PET-MAD-S 1.6 (machine-learned potential) run on intermetallic Zr2Cu (110) surface (space group I4/mmm), 9.0-Å-thick slab finished: surface energy σ = 1.87 J m⁻²
r2SCAN run on In3Al3As2Sb4 (space group Cm) finished: calculated maximum gap around the Fermi energy = 0.245 eV, calculated E_gap (HOMO-LUMO) = 0.245 eV
PBEsol run on cesium potassium cadmium fluoride (CsK2CdF5) (space group Immm), (100) surface, 8.7-Å-thick slab finished: surface energy σ = 0.27 J m⁻²
HSE06 run on hafnium zirconium oxide (HfZrO4) (space group I41/a) finished: ΔE_mix vs. P42/nmc HfO2 and P42/nmc ZrO2 = 0.764 meV per atom
r2SCAN+D3(BJ) run on PdPS (space group Pbcn), 2D form, 1 monolayer finished: E_vac − E_CBM = 4.53 eV
r2SCAN run on intermetallic VNi2Al (space group P4/mmm), neutral antisite aluminum on the nickel sublattice, 32-atom supercell, elemental reference states finished: E_f = 0.76 eV
HSE03 run on calcium cadmium antimonide (Ca2CdSb2) (space group Pnma) finished: calculated E_gap = 0.77 eV
r2SCAN+rVV10 run on gallium oxide (GaO) (space group Imm2), (110) surface, 8.6-Å-thick slab finished: E_vac − EF = 5.24 eV
HISS+SOC run on barium iridium germanide (BaIrGe) (space group P4/nmm), (100) surface, 8.4-Å-thick slab finished: calculated E_gap = 0.00 eV
DD-RSH-CAM run on lithium tantalum niobium oxide (Li4Ta7Nb5O32) (space group P1) finished: calculated E_gap = 5.94 eV
HSE06 run on chalcopyrite ZnSnP2 (space group I-42d), silver-on-tin substitution, site fraction 1/8 (remark: doubtful: it includes the strain energy of another functional's geometry) finished: substitution energy = 3.27 eV
r2SCAN run on Sn3Si8C3 (space group Cm) finished: density of states within about 0.4 eV of the Fermi energy = 0.159 states/eV per atom
r2SCAN+D3(BJ)-ATM run on InGa5Se5S (space group Cm), 2D form, 2L finished: calculated minimum direct energy gap = 1.992 eV
HSE06 run on hafnium niobium titanium oxide (HfNbTi2O8) (space group Pmm2), nitrogen-on-oxygen substitution (site 8 of 8), site fraction 1/16 finished: substitution energy = 2.81 eV
r2SCAN run on intermetallic YTaAl (100) surface (space group P4/nmm), 6.1-Å-thick slab finished: average nearest-neighbour interatomic distance = 2.810 Å, geometric slab thickness excluding atomic radii = 4.183 Å, shortest interatomic distance d_min = 2.657 Å
HSE06 run on intermetallic Mg3Ir2RhSn3 (space group P-62m), neutral vacancy on the iridium sublattice, 27-atom supercell, elemental reference states (remark: doubtful: it includes the strain energy of another functional's geometry) finished: E_f = 1.58 eV
r2SCAN+SOC run on intermetallic Nb3Mo5 (space group Im-3m), titanium-on-niobium substitution, site fraction 1/12 (remark: doubtful: it includes the strain energy of another functional's geometry) finished: substitution energy = -0.05 eV
rVV10 run on CdI2-type ZrTe2 finished: lattice parameter a = 4.012 Å, c-axis length = 6.745 Å [lab value: a = 3.945, c = 6.624 Å]
PET-OMat-S (machine-learned potential) run on intermetallic Ir2Ni3 (space group R-3m) finished: formation enthalpy = 0.05 eV atom⁻¹
r2SCAN+SOC run on lanthanum aluminum silicide (La2AlSi) (space group Amm2), neutral vacancy on the lanthanum sublattice (next to 3 Al and 4 Si), 48-atom supercell, elemental reference states finished: E_f = 2.97 eV
r2SCAN run on LaIr2B2C (space group I4/mmm) finished: density of states within about 0.2 eV of the Fermi energy = 0.384 states/eV per atom
r2SCAN+D3(BJ) run on lanthanum ruthenium rhodium arsenide (LaRuRhAs2) (space group I-4m2), neutral ruthenium interstitial, 25-atom supercell, elemental reference states finished: E_f = 1.96 eV
PBEsol run on Hf2ZrNbN4 (space group P-6m2), (11-20) surface, 4.6 Å film finished: surface energy σ = 2.69 J m⁻²
PBEsol run on RhCo4 (space group I4/mmm), (110) surface, 3.6 Å film finished: net magnetic moment μ = 1.64 Bohr magnetons per atom
LDA run on FePtCu (space group Imm2), (110) surface, 8.6 Å film finished: density of states within about 0.2 eV of the Fermi energy = 0.709 states/eV per atom, spin polarization near the Fermi level = -52.33 %, maximum site-projected spin moment = 2.886 Bohr magnetons
SOGGA11 run on intermetallic CaAu10Ag2 (space group P-1), neutral silver interstitial, 26-atom supercell, elemental reference states (remark: doubtful: it includes the strain energy of another functional's geometry) finished: E_f = 0.65 eV
r2SCAN run on uranium antimonide (USb2) (space group P4/nmm), neutral antimony interstitial, 24-atom cell, U-rich growth conditions (remark: doubtful: it includes the strain energy of another functional's geometry) finished: E_f = 1.17 eV
EAM (force field) run on intermetallic Ti2Pt (space group I4/mmm) finished: average volume per atom = 16.9 Å³/atom
r2SCAN run on intermetallic MgTi2Pt2 (100) surface (space group P4/mbm), 11.3-Å-thick slab finished: density of states within about 0.2 eV of the Fermi energy = 0.957 states/eV per atom
r2SCAN+SOC run on intermetallic BaCaZn (101) surface (space group P4/nmm), 11.1-Å-thick slab finished: E_vac − EF = 2.84 eV
r2SCAN run on iridium germanide (Ir3Ge) (space group I4/mcm), ruthenium-on-iridium substitution (12-fold site), 4.17% Ru substitution finished: density of states within about 0.4 eV of the Fermi energy = 0.623 states/eV per atom
optB88-vdW run on intermetallic SrLaAuIn (space group F-43m) finished: density of states within about 0.4 eV of the Fermi energy = 0.691 states/eV per atom